{"compound": "barium gadolinium niobate double perovskite", "space_group": "I4/m", "experiment": "static permittivity = 40 (Hakki-Coleman resonator)", "method": "HSE06", "εs": 50.3}
{"compound": "Hg₃Se₂Br₂", "space_group": "C2/m", "experiment": "band gap = 2.22 eV (direct)", "method": "HSE06", "calculated energy band gap [eV]": 2.55}